Task: estimate the EAM (force field) result for rhombohedral NiCu4 (space group R-3m) (remark: without LO-TO splitting).
Answer: maximum zone-center phonon frequency (no LO-TO splitting) 280 cm-1

Task: estimate the CHGNet 0.3.0 (machine-learned potential) result for C15 TiCo2 (space group Fd-3m) (remark: without LO-TO splitting).
Answer: maximum zone-center phonon frequency (no LO-TO splitting) 290 cm-1

Task: estimate the DFT-LDA result for wurtzite gallium nitride (remark: without LO-TO splitting).
Answer: maximum zone-center phonon frequency (no LO-TO splitting) 698 cm-1
In experiments on it, the highest zone-centre phonon is 692 cm⁻¹ (300 K, inelastic x-ray scattering).

Q: What does SevenNet-l3i5 (machine-learned potential) give for hexagonal Ni4AlSi (space group P-6m2) (remark: without LO-TO splitting)?
A: The maximum zone-center phonon frequency (no LO-TO splitting) is 382 cm-1.

Task: estimate the PET-OMAD-S (machine-learned potential) result for tetragonal Pb2TeS (space group P4/mmm) ([110], [001] shear strain component = +1.8%) (remark: without LO-TO splitting).
Answer: maximum zone-center phonon frequency (no LO-TO splitting) 97 cm-1

Q: What does PET-OMAD-S (machine-learned potential) give for tetragonal Ti2NbW3Al10 (space group P4mm) (remark: without LO-TO splitting)?
A: The maximum zone-center phonon frequency (no LO-TO splitting) is 360 cm-1.

Q: What does PET-OMat-S (machine-learned potential) give for HfAlCSi (space group R3m) (remark: without LO-TO splitting)?
A: The maximum zone-center phonon frequency (no LO-TO splitting) is 559 cm-1.

Task: estimate the SevenNet-0+D3(BJ) (machine-learned potential) result for tetragonal silica (space group I4_1/amd) (uniaxial [100] strain of -1.6%) (remark: without LO-TO splitting).
Answer: maximum zone-center phonon frequency (no LO-TO splitting) 955 cm-1
As measured, unstrained SiO2 (P42/mnm) has a highest zone-centre phonon of 966.2 cm⁻¹ (Raman).

Task: estimate the PET-OMAD-S (machine-learned potential) result for D022 niobium trialuminide (remark: without LO-TO splitting).
Answer: maximum zone-center phonon frequency (no LO-TO splitting) 337 cm-1

Q: What does DFT-LDA give for rock-salt potassium fluoride (remark: without LO-TO splitting)?
A: The maximum zone-center phonon frequency (no LO-TO splitting) is 212 cm-1.
As measured, it has a highest zone-centre phonon of 185.8 cm⁻¹.

Task: estimate the SevenNet-l3i5 (machine-learned potential) result for trigonal YScGaN3 (space group P3m1) (remark: without LO-TO splitting).
Answer: maximum zone-center phonon frequency (no LO-TO splitting) 612 cm-1

Q: What does PET-OMAD-S+D3(BJ) (machine-learned potential) give for orthorhombic B2NP (space group Cmm2) (P = 4.5 GPa) (remark: without LO-TO splitting)?
A: The maximum zone-center phonon frequency (no LO-TO splitting) is 1277 cm-1.